ZnMnO<sub>2</sub> (R-3m, rhombohedral)
functional: r2SCAN
volume per atom: 10.3 Å^3/atom

LiBeSb (F-43m, cubic)
functional: r2SCAN
compression modulus: 53 GPa

BaSr<sub>4</sub>In<sub>2</sub>Bi (I4/mcm, tetragonal)
functional: r2SCAN+rVV10
formation energy: -0.66 eV/atom

NaLiB<sub>2</sub>O<sub>4</sub> (I-4, tetragonal)
functional: r2SCAN
volume per atom: 7.9 Å^3/atom

Ba<sub>2</sub>LaNbO<sub>6</sub> (P2<sub>1</sub>/c, monoclinic)
functional: HSE06
volume per atom: 16.1 Å^3/atom
lab value: Ba2LaNbO6 (C2/m): volume 15.61 Å³/atom (300 K, diffraction)

Na<sub>3</sub>Cu<sub>2</sub>Te<sub>3</sub> (C2/m, monoclinic)
functional: r2SCAN+rVV10
volume per atom: 23.9 Å^3/atom

LaEr<sub>3</sub>O<sub>3</sub>N<sub>2</sub> (Cmcm, orthorhombic)
functional: PBE
volume per atom: 14.7 Å^3/atom

Y<sub>2</sub>CuSi<sub>3</sub> (P6/mmm, hexagonal)
functional: the RPA on formation and cohesion (on PBEsol's orbitals)
cohesive energy in the random-phase approximation: 4.80 eV/atom
compound formation energy from RPA total energies: -0.75 eV/atom

Cs<sub>2</sub>Zn<sub>3</sub>S<sub>4</sub> (C222, orthorhombic)
functional: PBE
net magnetic moment μ: 0.00 μ_B/atom

Ni<sub>5</sub>SnTe<sub>2</sub> (I4/mmm, tetragonal)
functional: PBE
density ρ: 7.74 g/cm^3
formation energy ΔE<sub>cp</sub> relative to the most competing phases: -33 meV/atom
cohesion energy: 4.19 eV/atom
density of states at the Fermi level: 0.64 per eV per atom

LiCuS (P6<sub>3</sub>mc, hexagonal)
functional: r2SCAN
volume per atom: 13.6 Å^3/atom

hexagonal NiSe (P63/mmc)
functional: PBE
volume per atom: 15.5 Å^3/atom
lab value: volume 15.55 Å³/atom (diffraction)

HgIBr (Cmc2<sub>1</sub>, orthorhombic)
functional: rev-vdW-DF2
computed lowest direct bandgap: 1.87 eV
lab value: HgIBr (alloy, Cmc21): band gap 2.7 eV (approximate absorption edge from UV-vis diffuse reflectance)

Na<sub>6</sub>Ga<sub>5</sub>As<sub>5</sub>O<sub>3</sub> (R3m, rhombohedral)
functional: r2SCAN
formation energy: -0.99 eV/atom

K2MnTe2 (Ibam)
functional: PBE
density ρ: 3.52 g/cm^3
formation energy ΔE<sub>cp</sub> relative to the most competing phases: -33 meV/atom
cohesion energy: 2.89 eV/atom

MgNi2Ga (Fm-3m)
functional: PBE
density ρ: 6.75 g/cm^3
formation energy ΔE<sub>cp</sub> relative to the most competing phases: 7 meV/atom
cohesion energy: 3.73 eV/atom
density of states at the Fermi level: 0.59 per eV per atom

GdFe<sub>4</sub>Zn<sub>2</sub>Al<sub>6</sub> (Immm, orthorhombic)
functional: r2SCAN
formation energy: -0.30 eV/atom

L12 FePd<sub>3</sub> (Pm-3m, cubic)
functional: PBE
energy of antiparallel relative to parallel spins with identical cell and atomic positions: 50.8 meV per magnetic atom
change in ferromagnetic stabilization energy per 1% increase in volume: 0.63 meV per magnetic atom
volume change on going from antiparallel to parallel spin order: 0.10 %
ratio of magnetic moment magnitudes, parallel to antiparallel spin order: 1.25

HfTeSe (Cm)
functional: r2SCAN+rVV10
formation energy: -1.25 eV/atom

α′-NaV<sub>2</sub>O<sub>5</sub>
functional: r2SCAN+rVV10
density ρ: 3.62 g/cm^3
formation energy ΔE<sub>cp</sub> relative to the most competing phases: -20 meV/atom
cohesion energy: 5.76 eV/atom
lab value: NaV2O5 (α', Pmn21): density 3.47 g/cm³ (X-ray density from lattice constants)

MgZrF<sub>6</sub> (R-3, rhombohedral)
functional: r2SCAN
density ρ: 3.12 g/cm^3
cohesion energy: 5.55 eV/atom

RhRuTcO<sub>6</sub> (P4<sub>2</sub>nm, tetragonal)
functional: r2SCAN
maximum magnetic moment on an individual atom: 1.10 μB
μ_0M_s: 0.00 T
magnitude of the spin polarisation of the Fermi-level density of states: 78 %

Ag<sub>2</sub>TiF<sub>8</sub> (P1, triclinic)
functional: r2SCAN+U
density ρ: 3.61 g/cm^3
formation energy ΔE<sub>cp</sub> relative to the most competing phases: 37 meV/atom

Sr<sub>4</sub>Zn<sub>3</sub>F<sub>14</sub> (P-62m, hexagonal)
functional: r2SCAN
density ρ: 4.79 g/cm^3
formation energy ΔE<sub>cp</sub> relative to the most competing phases: 6 meV/atom
cohesion energy: 4.67 eV/atom

LaRu2Ge2 (I4/mmm)
functional: r2SCAN
volume per atom: 18.9 Å^3/atom

BaAg<sub>2</sub>SnS<sub>4</sub> (I222, orthorhombic)
functional: r2SCAN+rVV10
rigidity modulus: 18 GPa
Young's modulus: 46 GPa

MgFeMo<sub>2</sub>O<sub>8</sub> (C2/m, monoclinic)
functional: r2SCAN+U
computed band gap: 1.98 eV

K<sub>6</sub>CrSbTe<sub>3</sub> (P6<sub>3</sub>mc, hexagonal)
functional: r2SCANh
volume per atom: 39.9 Å^3/atom

RbKGe2Cl6 (P21)
functional: r2SCAN+rVV10
density ρ: 2.89 g/cm^3
formation energy ΔE<sub>cp</sub> relative to the most competing phases: 10 meV/atom
cohesion energy: 3.32 eV/atom

Ca<sub>3</sub>BiI<sub>3</sub> (Pm-3m, cubic)
functional: r2SCAN+rVV10
volume per atom: 36.8 Å^3/atom

HfOs<sub>3</sub> (Pm-3m, cubic)
functional: r2SCAN
formation energy: -0.08 eV/atom

Rb<sub>2</sub>LuYO<sub>4</sub> (Pmma, orthorhombic)
functional: r2SCAN
density ρ: 6.23 g/cm^3
formation energy ΔE<sub>cp</sub> relative to the most competing phases: 2 meV/atom
cohesion energy: 5.61 eV/atom